Computed values

Formula  Space group  Case  expt.  Method  Remark  Result
Hf$_{3}$Se(112)  Cmcm  -  -  DFT-r2SCAN  -  electron work function 3.88 eV
Tb2NiB10  Pbam  -  -  DFT-r2SCAN  -  V/N 9.8 A^3/atom
As$_{3}$SiTh$_{4}$  P2/c  -  -  r2SCAN+rVV10  -  formation energy -1.41 eV/atom
Hf2TcZn  Fm-3m  -  -  DFT-r2SCAN  -  net spin moment 0.00 μ_B/atom
GeNa$_{2}$O$_{3}$  Cmc2$_{1}$  -  volume = 13.78 Å³/atom (diffraction)  the RPA on the volume (on PBEsol's orbitals)  -  volume in the random-phase approximation 13.90 A^3/atom
Gd$_{2}$Ge$_{2}$O$_{7}$  P1  -  -  DFT-r2SCAN  -  formation energy -2.77 eV/atom
MnPt2Se6  C2/m  (20-1) surface  -  DFT-r2SCAN  -  specific surface energy 0.04 J/m²
Hf2NiP  P21/m  (111) surface, no spin  -  DFT-r2SCAN  -  specific surface energy 1.86 J/m²
SrZnAsF  P4/nmm  -  -  a photovoltaic cell's simulation (drift-diffusion, with HSE06's gap and AMSET on r2SCAN's bands)  -  PV cell efficiency (lamp illumination) 1.02 %; FF under lamp light 59 %; short-circuit current per unit incident power under lamp illumination 52 mA/W; PV cell open circuit voltage under lamp irradiation 0.33 V
KNiO$_{4}$P  Pna2$_{1}$  -  -  the RPA on the spins' coupling (on r2SCAN+U's orbitals)  too small to rank the orders  E$_{AFM}$ − E$_{FM}$ (RPA) -4 meV per magnetic atom
SbSnTi  Fddd  -  volume = 21.56 Å³/atom (diffraction)  DFT-PBEsol  -  V/N 21.1 A^3/atom
Cs2GeCl6  Fm-3m  -  -  AFQMC on cohesion (with the RPA's size correction)  -  auxiliary-field QMC cohesive energy E$_{coh}$ 3.22 eV/atom; fraction of the cohesive energy due to electron correlation 36.3 %
L21 AlCo$_{2}$Fe  -  -  -  DFT-r2SCAN  -  crystallographic density D$_{x}$ 7.36 g/cm³; energy relative to competing phases -8 meV/atom; cohesive energy per atom 4.82 eV/atom; total density of states (TDOS) at E$_{F}$ 0.23 per eV per atom
Bi$_{2}$Pb$_{5}$S$_{8}$  P-3m1  -  -  r2SCAN+rVV10  -  V/N 26.2 A^3/atom
O$_{7}$Sb$_{2}$Sr$_{2}$  Imma  -  -  AFQMC on the volume (with the RPA's size correction)  -  bulk modulus K calculated with AFQMC 153.1 GPa; V$_{AFQMC}$ 13.54 A^3/atom; volume correction ΔV/V from AFQMC -0.7 %
BaAlSiH  P3m1  -  -  DFT-r2SCAN  -  rigidity modulus 42 GPa; Young's modulus E 99 GPa